Calculated properties

1. TlCaCl3 in Pnma: hybrid DFT (HSE06) calculated least direct gap 5.42 eV, calculated band gap with spin-orbit coupling 5.04 eV
2. GeCN<sub>2</sub> in P2/c: hybrid DFT (HSE06) calculated least direct gap 2.86 eV
3. Hg<sub>3</sub>ZrTe<sub>2</sub>Br<sub>6</sub> in C2/c: hybrid DFT (HSE06) calculated least direct gap 3.03 eV
4. antimony sulfide bromide (SbSBr) in Pnma: r2SCAN+D4 calculated least direct gap 2.15 eV [experiment: band gap = 2.2 eV]
5. AcGaO<sub>3</sub> in R-3c: hybrid DFT (HSE06) calculated least direct gap 5.03 eV, density 9.35 g/cm³
6. KNbWO<sub>6</sub> in Ima2: DFT (r2SCAN) calculated least direct gap 3.68 eV
7. AgBiCdF<sub>6</sub> in P-6: hybrid DFT (HSE06) calculated least direct gap 5.17 eV
8. rubidium titanium fluoride RbTiF5 in Pmmn: hybrid DFT (HSE06) calculated least direct gap 6.27 eV
9. CsKSc<sub>2</sub>O<sub>4</sub> in Pm: hybrid DFT (HSE06) calculated least direct gap 4.83 eV
10. lithium bisulfide (LiHS) in P4/nmm: DFT (r2SCAN) calculated least direct gap 3.36 eV
11. CoPS3 in C2/m: DFT (r2SCAN) calculated least direct gap 0.94 eV
12. MgSb<sub>2</sub>Te<sub>3</sub>I<sub>2</sub> in P-3m1: hybrid DFT (HSE06) calculated least direct gap 1.12 eV
13. Cs<sub>2</sub>ZnSiTe<sub>4</sub> in P2/c: hybrid DFT (HSE06) calculated least direct gap 2.10 eV
14. K2Ge3O7 in C2/c: hybrid DFT (HSE06) calculated least direct gap 4.44 eV
15. RaHBr in P4/nmm: hybrid DFT (HSE06) calculated least direct gap 4.44 eV
16. Ga<sub>9</sub>As<sub>7</sub>S<sub>2</sub>Cl<sub>2</sub> in Cmc2<sub>1</sub>: hybrid DFT (HSE06) calculated least direct gap 1.68 eV